Formula & Space group & System & Theory & Remark & V/N [Å³ per atom] & expt. \\
\hline
wurtzite ZnS & P63mc & - & PBEsol & - & 19 & volume 19.81 Å³/atom (diffraction) \\
rhombohedral HgCd2Mg2Te5 & R3m, rhombohedral & under 1.5 GPa pressure & HSE06 & - & 33 & - \\
tetragonal Ag2LaGeSi & I4mm, tetragonal & - & vdW-DF3-opt2 & - & 20 & - \\
cubic BiAgSrBa & F-43m, cubic & under 2 GPa pressure & HSE06 & - & 33 & - \\
tetragonal GaZrSi2 & I4/mmm, tetragonal & - & TM & - & 16 & - \\
orthorhombic Na3HF2 & Immm, orthorhombic & -0.8% [001] uniaxial strain & r2SCAN & - & 13 & - \\
antiperovskite InCo3N & - & - & r2SCAN+rVV10 & - & 11 & - \\
hexagonal SnCuZr & P63mc, hexagonal & - & HISS & - & 19 & - \\
LaFe2Al & R-3m & - & HSE12s & doubtful: the cell isn't fully relaxed & 23 & - \\
rhombohedral GaIn4AsSb4 & R3m, rhombohedral & - & r2SCAN & - & 33 & - \\
beta-NaS & - & (0001) in-plane biaxial strain of +1% & PET-OMat-S (machine-learned potential) & - & 23 & unstrained NaS (R-3m): volume 26.23 Å³/atom (diffraction) \\
orthorhombic RhW & Pmma, orthorhombic & (010) in-plane biaxial strain of +2.4% & HISS & - & 15 & - \\